First-principles data

- TaCr2 (Fd-3m): DFT-r2SCAN frequency-pressure slope of the highest phonon mode 3.0 cm-1/GPa, mode gamma of the highest-energy phonon 1.85, lowest mode gamma of vibrations at 50 cm-1 or higher 0.7, bulk modulus B 259 GPa
- NbP (P-6m2, No. 187): DFT-r2SCAN frequency-pressure slope of the highest phonon mode 2.4 cm-1/GPa, mode gamma of the highest-energy phonon 1.20, lowest mode gamma of vibrations at 50 cm-1 or higher 1.2, bulk modulus B 187 GPa [experimental value: NbP (I41md): bulk modulus = 207 GPa (synchrotron XRD in a diamond anvil cell)]
- CdPd2Dy2 (P4/mbm, No. 127): DFT-r2SCAN frequency-pressure slope of the highest phonon mode 4.0 cm-1/GPa, mode gamma of the highest-energy phonon 2.30, lowest mode gamma of vibrations at 50 cm-1 or higher 1.3, bulk modulus B 90 GPa
- Cu2LaSi2 (I4/mmm, No. 139): DFT-r2SCAN frequency-pressure slope of the highest phonon mode 6.0 cm-1/GPa, mode gamma of the highest-energy phonon 1.90, lowest mode gamma of vibrations at 50 cm-1 or higher 1.66, bulk modulus B 113 GPa
- hcp Y (P6_3/mmc, No. 194): DFT-r2SCAN frequency-pressure slope of the highest phonon mode 6.2 cm-1/GPa, mode gamma of the highest-energy phonon 2.00, lowest mode gamma of vibrations at 50 cm-1 or higher 0.5, bulk modulus B 41 GPa [experimental value: bulk modulus = 41.2 GPa (CRC Handbook value)]
- 9R-RuBaO3: DFT-r2SCAN frequency-pressure slope of the highest phonon mode 3.1 cm-1/GPa, mode gamma of the highest-energy phonon 0.58, lowest mode gamma of vibrations at 50 cm-1 or higher 0.21, bulk modulus B 119 GPa
- pyrite-type PtAs2: DFT-r2SCAN frequency-pressure slope of the highest phonon mode 2.4 cm-1/GPa, mode gamma of the highest-energy phonon 1.26, lowest mode gamma of vibrations at 50 cm-1 or higher 0.8, bulk modulus B 153 GPa [experimental value: bulk modulus = 224 GPa (cubic pyrite, powder, synchrotron X-ray diffraction in diamond anvil cell)]
- ZrCuSi (Pnma): DFT-r2SCAN frequency-pressure slope of the highest phonon mode 4.1 cm-1/GPa, mode gamma of the highest-energy phonon 1.68, lowest mode gamma of vibrations at 50 cm-1 or higher 1.3, bulk modulus B 155 GPa
- chalcopyrite SnBeAs2: DFT-r2SCAN frequency-pressure slope of the highest phonon mode 12.9 cm-1/GPa, mode gamma of the highest-energy phonon 1.69, lowest mode gamma of vibrations at 50 cm-1 or higher -0.7, bulk modulus B 68 GPa
- Al3Ru2 (I4/mmm, No. 139): DFT-r2SCAN frequency-pressure slope of the highest phonon mode 2.9 cm-1/GPa, mode gamma of the highest-energy phonon 1.34, lowest mode gamma of vibrations at 50 cm-1 or higher 1.34, bulk modulus B 194 GPa
- Sr2ZnGe2OS6 (P-421m): DFT-r2SCAN frequency-pressure slope of the highest phonon mode 4.0 cm-1/GPa, mode gamma of the highest-energy phonon 0.29, lowest mode gamma of vibrations at 50 cm-1 or higher 0.1, bulk modulus B 49 GPa
- zinc-blende HgSe: r2SCAN+rVV10 frequency-pressure slope of the highest phonon mode 5.7 cm-1/GPa, mode gamma of the highest-energy phonon 2.50, lowest mode gamma of vibrations at 50 cm-1 or higher 2.5, bulk modulus B 54 GPa [experimental value: bulk modulus = 50 GPa (zincblende)]
- Zn4B6O12Se (I-43m): DFT-r2SCAN frequency-pressure slope of the highest phonon mode 5.5 cm-1/GPa, mode gamma of the highest-energy phonon 0.97, lowest mode gamma of vibrations at 50 cm-1 or higher -0.77, bulk modulus B 191 GPa
- Ti7ZrN8 (Fm-3m, No. 225): DFT-r2SCAN frequency-pressure slope of the highest phonon mode 3.4 cm-1/GPa, mode gamma of the highest-energy phonon 1.47, lowest mode gamma of vibrations at 50 cm-1 or higher 1.17, bulk modulus B 288 GPa
- Ca3Pd (Pnma): DFT-r2SCAN frequency-pressure slope of the highest phonon mode 10.0 cm-1/GPa, mode gamma of the highest-energy phonon 1.32, lowest mode gamma of vibrations at 50 cm-1 or higher -0.1, bulk modulus B 28 GPa
- ilmenite-type NiMnO3 (R-3): r2SCAN+U frequency-pressure slope of the highest phonon mode 4.4 cm-1/GPa, mode gamma of the highest-energy phonon 1.35, lowest mode gamma of vibrations at 50 cm-1 or higher 0.77, bulk modulus B 206 GPa
- Ba3Al10GeO20 (C2/m): DFT-r2SCAN frequency-pressure slope of the highest phonon mode 5.4 cm-1/GPa, mode gamma of the highest-energy phonon 0.77, lowest mode gamma of vibrations at 50 cm-1 or higher -0.2, bulk modulus B 136 GPa
- CaFe3O13P3 (P2_1/m, No. 11): r2SCAN+U frequency-pressure slope of the highest phonon mode 4.2 cm-1/GPa, mode gamma of the highest-energy phonon 0.35, lowest mode gamma of vibrations at 50 cm-1 or higher -6.5, bulk modulus B 99 GPa
- full-Heusler MnCo2Si: DFT-r2SCAN frequency-pressure slope of the highest phonon mode 2.9 cm-1/GPa, mode gamma of the highest-energy phonon 2.08, lowest mode gamma of vibrations at 50 cm-1 or higher 1.79, bulk modulus B 237 GPa
- WZn3N4 (Pmn2_1, No. 31): DFT-r2SCAN frequency-pressure slope of the highest phonon mode 3.2 cm-1/GPa, mode gamma of the highest-energy phonon 0.59, lowest mode gamma of vibrations at 50 cm-1 or higher -0.7, bulk modulus B 162 GPa
- BaCaO4 (P-1, No. 2): DFT-r2SCAN frequency-pressure slope of the highest phonon mode 6.8 cm-1/GPa, mode gamma of the highest-energy phonon 0.59, lowest mode gamma of vibrations at 50 cm-1 or higher -0.05, bulk modulus B 81 GPa
- CuSeO4 (Pnma, No. 62): DFT-r2SCAN frequency-pressure slope of the highest phonon mode 1.5 cm-1/GPa, mode gamma of the highest-energy phonon 0.10, lowest mode gamma of vibrations at 50 cm-1 or higher -0.8, bulk modulus B 58 GPa
- Ti4ON3 (Pm-3m, No. 221): DFT-r2SCAN frequency-pressure slope of the highest phonon mode 3.5 cm-1/GPa, mode gamma of the highest-energy phonon 1.75, lowest mode gamma of vibrations at 50 cm-1 or higher 0.81, bulk modulus B 282 GPa
- MnNiAs (P-62m): DFT-r2SCAN frequency-pressure slope of the highest phonon mode 4.4 cm-1/GPa, mode gamma of the highest-energy phonon 2.05, lowest mode gamma of vibrations at 50 cm-1 or higher 1.4, bulk modulus B 117 GPa